PET-OMat-S (machine-learned potential) run on PdNiSi2 (space group P4mm) finished: volume = 13.0 Å^3/atom
DFT-PBEsol run on ferroelectric LiTaO3 (space group R3c) finished: volume = 10.4 Å^3/atom; vs observed: volume 10.57 Å³/atom (293 K, diffraction)
DFT-PBE run on InGa2Al2As5 (space group Cm) finished: volume = 24.7 Å^3/atom
DFT (LDA) run on TaAsO5 (space group P4/nmm) finished: volume = 12.4 Å^3/atom
DFT-r2SCAN run on Ni6Cu2AgIn3 (space group P-6m2) finished: volume = 15.5 Å^3/atom
MACE-MPA-0 (machine-learned potential) run on LuGaO3 (space group R32) finished: volume = 11.8 Å^3/atom
PET-MAD-S 1.6 (machine-learned potential) run on TiAg3 (space group Imm2) finished: volume = 17.0 Å^3/atom
DFT-PBE run on GeSc2Te4 (space group I-4m2) finished: volume = 29.2 Å^3/atom